Simulation summary

uranium dibismuthide (UBi2) [Pnma, orthorhombic] was studied in r2SCAN, where its formation enthalpy equals -0.28 eV per atom. Experimentally, UBi2 (P4/nmm) has a formation enthalpy of -102 kJ/mol, or -0.354 eV/atom (298 K).
Within PET-OMat-S (machine-learned potential), Zn2Sr [Fd-3m, cubic] is found to have a formation enthalpy of -0.18 eV per atom.
β-NiGa was studied in PBEsol, where its formation enthalpy equals -0.41 eV per atom. In experiments on it, the formation enthalpy is -89.7 kJ/mol (give or take 0.02, by high-temperature direct synthesis calorimetry).
Within HSE06, Sr2Pd2TeSeO12 [C2] is found to have a formation enthalpy of -1.27 eV per atom.
Within HSE06, HfMnIrGe [F-43m] is found to have a formation enthalpy of -0.28 eV per atom.
CsMgF3 [Pm-3m] (started as P4/mbm) was studied in LDA, where its formation enthalpy equals -3.48 eV per atom.
WRhCoCu [F-43m, cubic] was studied in PBEsol, where its formation enthalpy equals 0.07 eV per atom.
TaWCo3Ni3 [Amm2, orthorhombic] was studied in LDA (remark: doubtful: it includes the strain energy of another functional's geometry), where its formation enthalpy equals -0.28 eV per atom.
Within rSCAN, BaCa2NP [P4/mmm, tetragonal] (remark: doubtful: it includes the strain energy of another functional's geometry) is found to have a formation enthalpy of -0.99 eV per atom.
W3In [P4/mmm, tetragonal] was studied in HSE06, where its formation enthalpy equals 0.50 eV per atom.
Within r2SCAN, Y2ScAlN4 [Pmm2, orthorhombic] is found to have a formation enthalpy of -1.74 eV per atom.
Within HSE06, Pb3ZrTiRuO9 [Amm2] (remark: doubtful: it includes the strain energy of another functional's geometry) is found to have a formation enthalpy of -1.93 eV per atom.
TiCo4Ge6 [I-42m, tetragonal] was studied in r2SCAN, where its formation enthalpy equals -0.15 eV per atom.
Within PBEsol, MoCo5PtAl [Amm2, orthorhombic] is found to have a formation enthalpy of -0.17 eV per atom.
Within PBEsol, Sc5SbTe4 [Immm, orthorhombic] is found to have a formation enthalpy of -1.14 eV per atom.
Within PET-OMat-S (machine-learned potential), LaCu2Ga2 [P4/nmm, tetragonal] is found to have a formation enthalpy of -0.45 eV per atom.